Calculated properties

formula & space group & system & experiment & functional & V/N [A^3/atom] \\
\hline
SbInSe3 & P21/m & - & - & DFT (PBEsol) & 27 \\
Ag$_2$B$_2$SeTe$_3$ & #5 & - & - & PET-OMat-S (machine-learned potential) & 23 \\
half-Heusler TiIrSb & #216 & - & - & DFT (LDA) & 19 \\
NaBrF$_2$ & #194 & under 8 GPa pressure & - & DFT (PBEsol) & 15 \\
Ga2AlAsSe3 & Cm & - & - & PET-OMAD-S (machine-learned potential) & 24 \\
KYF$_4$ & #123 & - & KYF4 (P32): volume 15.83 Å³/atom (293 K, diffraction) & DFT (PBEsol) & 15 \\
CoBiS4 & C2/m & - & - & r2SCAN+rVV10 & 20 \\
VCr & Pm-3m & - & - & rSCAN & 12 \\
MgZn$_2$SeTe$_2$ & #44 & - & - & DFT (r2SCAN) & 28 \\
Mg$_3$Zn$_3$S$_2$Se$_4$ & #8 & - & - & DFT (r2SCAN) & 23 \\
TiSi$_2$C$_3$ & #186 & - & - & SOGGA11 & 11 \\
ZrAlB$_4$ & #51 & superlattice with a 2 + 2 repeat & - & HISS & 9 \\